Simulation summary

formula	symmetry	measured	theory	result
Au₂HgAs₂	Cmcm, no. 63	-	HSE	theoretical direct gap Eg^dir 0.60 eV
BiInSe	R-3m, no. 166	-	r²SCAN	theoretical bandgap energy 0.00 eV
P₂TeO₇	P2₁/c, no. 14	-	r2SCAN+rVV10	magnetic moment per atom 0.00 Bohr magnetons per atom
Sn3SeS2	Pnma	-	r²SCAN	high-frequency dielectric constant 11.85; frequency of the lowest-lying optic mode at the zone centre 35 cm⁻¹; highest optical phonon frequency for q → 0 including the nonanalytic term 279 cm⁻¹
Rb₂PtSe₂	Immm, no. 71	-	derived from perturbation theory for the dielectric response (r2SCAN)	largest principal refractive index 2.79; average Born effective charge of Pt 0.40 e
alpha-boron oxide	P3₁21, no. 152	B2O3 (amorphous): bulk modulus 12.1 GPa (293 K)	r2SCAN, Reuss's bound at 300 K	r2SCAN Reuss-averaged bulk modulus at 300 K 37.1 GPa
Cs₂InCrBr₆	Fm-3m, no. 225	-	r²SCAN	heat of formation -1.45 eV/atom
manganese titanate-I	-	density 4.54 g/cm³ (pyrophanite, specific gravity of mineral)	r2SCAN+U	crystallographic density Dx 4.59 g/cc; energy above the lowest-energy combination of other phases -32 meV atom⁻¹
Zintl phase sodium thallide	-	-	r²SCAN	highest Γ-point phonon frequency without LO–TO splitting 156 cm⁻¹; lowest optical phonon frequency 70 cm⁻¹; in-phase vibration frequency of Na and its periodic replicas 132 cm⁻¹
lithium tetrahydroberyllate	Pna2₁, no. 33	-	GGA-PBEsol	crystallographic density Dx 0.73 g/cc
RbAgSe₄	P2₁2₁2₁, no. 19	band gap 1.58 eV (optical diffuse reflectance)	HSE	theoretical direct gap Eg^dir 1.95 eV
In₂(CN₂)₃	R-3c, no. 167	-	r²SCAN	volume per atom 14.1 Å³/atom
Sc₇Zr₃Si₆	P-62m, no. 189	-	r²SCAN	degree of current spin polarization (negative when minority-spin dominated) 0.0 %; minimum plasma energy ħω_p over all directions 1.07 eV; highest Drude plasma frequency along any direction 1.63 eV; ρλ figure of merit 53.1 10⁻¹⁶ Ω m²; resistivity–mean free path product along the most favorable axis 36.7 10⁻¹⁶ Ω m²; ρ0λ along the worst transport axis 68.4 10⁻¹⁶ Ω m²
AgSbP2Se6	P21	-	r2SCAN, of the electrons alone, at long wavelengths	optical refractive index 2.967; refractive index anisotropy (Δn) 0.150
NdAgTi₂O₆	Cmcm, no. 63	-	r²SCAN	crystallographic density Dx 6.43 g/cc; energy above the lowest-energy combination of other phases 26 meV atom⁻¹
WOBr3	Immm	-	HSE06, on the structure from r2SCAN, of the electrons alone, at long wavelengths	n_HSE06 2.271; Δn (HSE06) 0.443